Computed values

compound  space group  system  observed  method  remark  result
Cu₂O  Pn3̄m, no. 224  +1.5% axial strain in the [001] direction  -  LDA+U  -  elastic strain energy 0.085 meV per atom; uniaxial stress (tension positive) 0.147 GPa
TiVC₂  P4/mmm, no. 123  -  -  PET-OMAD-S (machine-learned potential)  -  bulk modulus K 254 GPa
body-centered cubic Mo  -  -  plasma energy 5.78 eV (from infrared Drude fit, optical); Mo (Im-3m): product of resistivity and mean free path 6.2 10⁻¹⁶ Ω m² (film, 295 K, by Fuchs' model, Fuchs-Sondheimer fit of resistivity against thickness)  PBE  -  DOS near EF (about ±0.2 eV) 0.629 states/eV per atom; mean Fermi velocity ⟨vF⟩ 7.770 10⁵ m/s; directionally averaged bare plasma frequency 8.557 eV; direction-averaged ρλ 6.050 10⁻¹⁶ Ω m²
TaNbBi₂  Pc, no. 7  -  -  SCAN  -  calculated Eg 0.0 eV
PdPb2  I4/mcm  -3% uniaxial strain along [001]  unstrained PdPb2 (I4/mcm): volume 22.95 Å³/atom (diffraction)  PET-OMat-S (machine-learned potential)  -  average volume per atom 24 Å^3/atom
Sr2NbVO7  Cmc21  -  -  PBE+U  -  formation energy from the elements -3.1 eV per atom
Al₃As₂Sb  C222, no. 21  -  -  PBEsol+D3  doubtful: it includes the strain energy of another functional's geometry  relative energy E_rel (reference: I4̄m2 ordering) -0.859 meV per atom
L12 Fe₃Ge  -  -  saturation moment per atom 1.65 μB (cubic L1_2 (ε1), 0 K)  PBEsol  -  magnetization M 1.6 Bohr magnetons per atom
ZrSi₅N₈  R3̄m, no. 166  -  -  PBEsol  -  calculated direct gap Eg,dir 1.486 eV
TaNbO₅  P2/m, no. 10  +2.25% shear, axes [001] and [010]  -  GLLB-SC  -  calculated direct gap Eg,dir 4.117 eV
MoZrN₂  P6̄m2, no. 187  in the unit cell of HfZrN₂  -  PBEsol  -  average nearest-neighbor distance 2.243 Å; ⟨dNN⟩ (Mo site, 6-fold coordination) 2.220 Å
Ni₂Al₃Ge  Fd3̄m, no. 227  -  -  PBE  -  largest local spin magnetic moment μ_spin 0.000 μ_B
Ca₂ZrSnO₆  I4/m, no. 87  -  -  SevenNet-l3i5 (machine-learned potential)  without LO-TO splitting  highest-frequency Γ mode without LO–TO splitting 781 1/cm
Al₄Sb₃P  P4̄3m, no. 215  under biaxial strain of -2% in the (001) plane  -  PET-OMat-S+D3(BJ) (machine-learned potential)  without LO-TO splitting  highest-frequency Γ mode without LO–TO splitting 385 1/cm
Ba₂ScTaO₆  P4/mmm, no. 123  -  -  PBE  -  shear modulus (VRH average) 92.39 GPa; Young's modulus (Voigt–Reuss–Hill average) 228.3 GPa; elastic constant C11 297.6 GPa; elastic constant C12 84.28 GPa; elastic constant C13 76.07 GPa
19H-SiC  -  -  a = 3.08, c = 47.85 Å (19H); SiC (α (hexagonal), P63mc): density 3.21 g/cm³  r2SCAN  -  lattice parameter a 3.077 Å; c 47.87 Å; crystallographic density Dx 3.223 g cm⁻³; average nearest-neighbor distance 1.884 Å
wurtzite AlSb  P63mc  -  AlSb (F-43m): smallest direct gap 2.22 eV (300 K, optical)  PBE  -  calculated direct gap Eg,dir 0.958 eV
Hf₃S₄Se₂  -  two-dimensional crystal  -  PBE  doubtful  electron effective mass 0.41 m_e
HfSeTe  -  two-dimensional crystal  -  PBE  -  calculated Eg 0.1 eV
BaSr2CrO5  I4/mcm  -  -  r2SCAN  -  magnetization M 0.2 Bohr magnetons per atom
La₂FeAlO₆  Fm3̄m, no. 225  at 2.5 gigapascals  -  vdW-DF2  -  magnetization M 0.5 Bohr magnetons per atom
B1 MgO  -  -  density 3.58 g/cm³ (Irtran 5), a = 4.2 Å (fcc)  LDA  -  crystallographic density Dx 3.713 g cm⁻³; average nearest-neighbor distance 2.081 Å; lattice parameter a 4.162 Å; shortest Mg nearest-neighbor distance 2.081 Å
BiSeCl  Pnma, no. 62  at 6 gigapascals  -  PBE  without LO-TO splitting  highest-frequency Γ mode without LO–TO splitting 225 1/cm
Tl₆AsSbO₆  Cm, no. 8  at 1 gigapascals  -  HSE06@PBE  -  calculated Eg 2.0 eV
Hg₆Si₂O₇  -  two-dimensional crystal, uniaxially strained by -2.4% along a shortest lattice vector  -  PBE  -  in-plane strain perpendicular to the loading direction 0.775 %
defect chalcopyrite ZnGa2Se4  I-4  -  -  LDA  -  electron effective mass 0.12 m_e
Au  Fm3̄m, no. 225  -  volume 16.88 Å³/atom (293 K, diffraction)  PBEsol  -  average volume per atom 17 Å^3/atom
TaNb₃  Fm3̄m, no. 225  under biaxial strain of +2% in the (001) plane  -  LDA  -  DOS near EF (about ±0.2 eV) 1.467 states/eV per atom; mean Fermi velocity ⟨vF⟩ 5.171 10⁵ m/s
bcc Fe  Im3̄m, no. 229  at 6 gigapascals  Fe (bcc, Im-3m) at ambient pressure: saturation moment per atom 2.2 μB  RPBE  -  magnetization M 2.2 Bohr magnetons per atom
PtRu₂NiSi₄  Pm, no. 6  -  -  PET-OMat-S (machine-learned potential)  -  shear modulus (VRH average) 98.15 GPa; Young's modulus (Voigt–Reuss–Hill average) 251.9 GPa
WO₃  Ama2, no. 40  in the unit cell of CrO₃  unstrained WO3 (P21/c): smallest direct gap 3.5 eV (direct optical gap, photoelectrochemical)  PBEsol  -  calculated direct gap Eg,dir 2.801 eV
HfZr2NbO8  P-4m2  -  -  SevenNet-0 (machine-learned potential)  -  bulk modulus K 158 GPa